DFT results

Task: estimate the PET-MAD-S 1.6 (machine-learned potential) result for tetragonal NbPd in P4/mmm, tetragonal.
Answer: volume 16.1 Å³ per atom

Q: What does r2SCAN give for monoclinic Sr2N2Cl in C2/c, monoclinic?
A: The volume is 19.9 Å³ per atom.

Task: estimate the PET-MAD-S 1.6 (machine-learned potential) result for tetragonal ordered Zr0.5Ti0.5Pd in P4/mmm, tetragonal.
Answer: volume 17.0 Å³ per atom

Q: What does r2SCAN give for hexagonal Ti6CuTe2 in P-62m, hexagonal?
A: The volume is 17.6 Å³ per atom.

Task: estimate the SevenNet-0+D3(BJ) (machine-learned potential) result for monoclinic MgZnSiO4 in Cm, monoclinic.
Answer: volume 11.2 Å³ per atom

Q: What does PBEsol give for Ag3Bi3ZrS8 in R-3m?
A: The volume is 22.2 Å³ per atom.

Q: What does r2SCAN+D3(BJ) give for half-Heusler TaIrGe?
A: The volume is 17.7 Å³ per atom.

Q: What does r2SCAN give for trigonal Pt2Au in P-3m1, trigonal?
A: The volume is 16.0 Å³ per atom.

Task: estimate the N12 result for tetragonal AuAlTe2 in I-42d, tetragonal.
Answer: volume 29.5 Å³ per atom

Task: estimate the PBEsol result for double perovskite La2ZnRhO6.
Answer: volume 12.2 Å³ per atom
Experiment gives La2ZnRhO6 (P21/c) a volume of 12.50 Å³/atom (diffraction).

Task: estimate the SOGGA11 result for orthorhombic IrRh3Al12 in Imm2, orthorhombic.
Answer: volume 15.5 Å³ per atom

Q: What does r2SCAN give for NaLi2Sb in Fm-3m?
A: The volume is 19.7 Å³ per atom.

Task: estimate the rigid-ion Morse (force field) result for K2NiF4-type dicalcium silicate in I4/mmm, tetragonal.
Answer: volume 11.0 Å³ per atom
When Ca2SiO4 (P21/c) is measured, the volume is 12.33 Å³/atom (diffraction).

Task: estimate the PET-MAD-S 1.6 (machine-learned potential) result for orthorhombic thallium(III) fluoride (TlF3) in Pnma, orthorhombic.
Answer: volume 12.5 Å³ per atom
In experiments on it, the volume is 12.40 Å³/atom (diffraction).

Q: What does r2SCAN give for tetragonal Sc6Pd2Ga3Sn in I4mm, tetragonal?
A: The volume is 19.2 Å³ per atom.

Task: estimate the r2SCAN result for Ba3As2S8 in P-3m1.
Answer: volume 27.0 Å³ per atom